[r2SCAN+SOC] W: volume = 16 Å³/atom; vs experimental value: volume = 15.85 Å³/atom (diffraction)
[r2SCAN] MnCoSn (space group Cmcm): formation energy = 0.0 eV/atom
[r2SCAN] LaTaN2O (space group Fmmm), +1.5% (100) biaxial strain, out-of-plane dimension fixed: energy relative to the unstrained cell = 9.978 meV/atom, mean in-plane stress, positive in tension = 8.172 GPa
[HSE06] TiNi3SiGe (space group P-6m2): density of states within about 0.2 eV of the Fermi level = 0.377 states/eV per atom
[PET-OMat-S (machine-learned potential)] RbPrS2 (space group R-3m): volume = 30 Å³/atom; vs experimental value: volume = 29.44 Å³/atom (293 K, diffraction)
[r2SCAN] Zr2BiSb3 (space group Fmm2): volume = 25 Å³/atom
[r2SCANh] MgAl2GeO6 (space group P-3m1), -2.4% (0001) biaxial strain, out-of-plane dimension fixed: theoretical smallest direct gap = 2.129 eV
[CHGNet 0.3.0 (machine-learned potential)] FePd2Pt5 (space group I4/mmm), under 1.5 GPa: volume = 15 Å³/atom
[r2SCAN] Y4AuAsSe2 (space group P2/m), -1.6% uniaxial strain along [010]: lattice constant a = 7.164 Å, lattice constant b = 3.991 Å, lattice constant c = 7.245 Å, density = 6.629 g/cm³, mean distance to the nearest neighbour = 2.890 Å, shortest distance from Au to its first shell of neighbours = 2.890 Å
[WC] PtN2 (space group Pa-3), under biaxial strain of -0.8% in the (001) plane (remark: doubtful): hole mass (harmonic mean over directions) = 0.274 m_e
[PBEsol] La3LuPt4Sn2 (space group Amm2): volume = 23 Å³/atom
[PBEsol] YPt2Ge2 (space group P4/nmm): lowest optical phonon at the zone centre (negative if imaginary) = 48.42 cm⁻¹
[mBEEF] V3Pd2Pt (space group P4/mmm), +1.6% uniaxial strain along [110]: volume = 14 Å³/atom
[HSE12s] Ca2LiGe3Al4 (space group P-4m2): theoretical band gap = 0.0 eV
[PBEsol+DMFT] GdCoGe3 (space group I4mm): largest lasting moment of a d shell in the paramagnet = 0.075 μB, largest instantaneous moment of a d shell = 1.343 μB, mass enhancement of the quasiparticles = 1.106
[HSE06+D3] F (space group Cmce): volume = 16 Å³/atom